First-principles data

* Pt3Au2 (#164): r²SCAN formation energy 0.05 eV per atom
* Mg4RhAg (#123): N12 (remark: without LO-TO splitting) highest zone-center phonon frequency 329 cm⁻¹
* Ca3GaO (#221), (001) biaxial strain, ε = +0.8%: r²SCAN (remark: doubtful: the k-mesh, or the interpolation on it, may be too coarse; without LO-TO splitting) highest zone-center phonon frequency 321 cm⁻¹
* Sr3Mg2CoO6 (#5): r²SCAN highest zone-centre vibration of the computed cell 665.1 cm⁻¹, largest spin moment on one atom 2.423 μB, energy of mixing from SrMgO2 and SrCoO2 in the P3121 structure -2.875 meV/atom
* ZrHfCN (#119): GGA-PBEsol density of states within about 0.2 eV of the Fermi level 0.229 states/eV per atom, shear modulus (Hill average) 193.8 GPa, Young's modulus (Hill average) 465.6 GPa, elastic constant C11 573.5 GPa, elastic constant C12 108.8 GPa, elastic constant C13 106.6 GPa
* Sn5Ge2Si3 (Imm2): BEEF-vdW formation energy 0.14 eV per atom
* silicon ditelluride (#72): r²SCAN+D3(BJ) longest distance from Si to its first shell of neighbours 2.522 Å
* ZrRhCoAl (#216): PET-OMat-S (machine-learned potential) (remark: not the ground state) longitudinal speed of sound in a polycrystal 5.553 km/s, transverse speed of sound in a polycrystal 2.689 km/s, elastic Debye temperature 364.4 K
* SrCd2O3 (#65), constrained to the SrCu2O3 lattice: r²SCAN mean distance to the nearest neighbour 2.061 Å, mean distance from the Cd site to its 4 nearest neighbours 2.019 Å
* ordered Hf0.5Ti0.5Se2 (#10), P = 1 GPa: LDA density of states within about 0.2 eV of the Fermi level 0.245 states/eV per atom
* Ti3Mo2Rh (#123): GGA-PBEsol volume 15.0 Å³ per atom
* La2SnTe (#166): GGA-PBEsol bulk modulus 53 GPa
* γ''-NbNi3 (#139), uniaxial [110] strain of +0.5%: r²SCAN density of states within about 0.2 eV of the Fermi level 0.398 states/eV per atom, mean Fermi velocity 4.202 10⁵ m/s, energy relative to the unstrained cell 0.255 meV/atom, uniaxial stress, positive in tension 1.337 GPa
* Zr2PtH2 (#139): vdW-DF2 lowest optical phonon at the zone centre (negative if imaginary) 101.9 cm⁻¹
* orthorhombic nickel monogermanide: rVV10 calculated band gap 0.00 eV
* BaPdGe3 (#107), uniaxial [110] strain of -3%: r²SCAN lattice constant a 4.539 Å, lattice constant c 10.47 Å, density 7.111 g/cm³, mean distance to the nearest neighbour 2.711 Å, shortest distance from Ge to its first shell of neighbours 2.534 Å, longest distance from Ge to its first shell of neighbours 2.714 Å [measured: unstrained BaPdGe3 (I4mm): a = 4.551 Å (single crystal, single-crystal X-ray diffraction)]